* Cd1 O3 Sr2 (I4/mmm, tetragonal), at 8 GPa: r²SCAN static dielectric constant ε0 22.1
* Cd2 Cs2 S4 Sr1 (C2/m, monoclinic), on the lattice of Cs2SrZn2S4: GGA-PBEsol static dielectric constant ε0 9.4
* Al1 Lu1 Nb2 O8 (Cm, monoclinic), on the lattice of LuGaNb2O8: r²SCAN static dielectric constant ε0 17.6
* monoclinic Ga2Se3, +0.8% biaxial strain in the (001) plane: r²SCAN static dielectric constant ε0 10.5
* Cd1 O2 S2 Zn3 (C2, monoclinic): r²SCAN static dielectric constant ε0 10.2
* Ca1 O4 Sc2 (Fd-3m, cubic): GGA-PBEsol static dielectric constant ε0 17.7
* rutile GeO2, -1.5% biaxial strain in the (110) plane: GGA-PBEsol static dielectric constant ε0 13.6 [lab value: unstrained GeO2 (P42/mnm): static permittivity = 14.5 (single crystal, in the basal plane, infrared reflectance)]
* Au2 Cs2 Te4 Th1 (C2/m, monoclinic): r²SCAN (remark: doubtful) static dielectric constant ε0 11.0
* Be1 Li2 Sn1 Te4 (I-4, tetragonal): r²SCAN static dielectric constant ε0 9.1
* Br1 Ca2 Cl1 H2 O2 (P3m1, trigonal), on the lattice of Pb2H2O2ClBr: GGA-PBEsol static dielectric constant ε0 10.8
* Hf1 Pt1 Ru1 Sb2 Ti1 (Cc, monoclinic): r²SCAN (remark: doubtful) static dielectric constant ε0 25.0
* Al1 Cs1 S2 (C2/c, monoclinic), +1.6% uniaxial strain along [010]: GGA-PBEsol static dielectric constant ε0 8.1
* Au2 Bi1 Cs4 Sb1 (Amm2, orthorhombic): GGA-PBEsol (remark: doubtful) static dielectric constant ε0 13.3
* Nb1 O8 Sc2 Ta1 (C2, monoclinic): GGA-PBEsol static dielectric constant ε0 29.5
* MgNaAgSnS4 (I-4), +1.6% uniaxial strain along [001]: r²SCAN static dielectric constant ε0 7.2
* Ca1 Mg5 P4 (P-3m1, trigonal): SG4 static dielectric constant ε0 17.3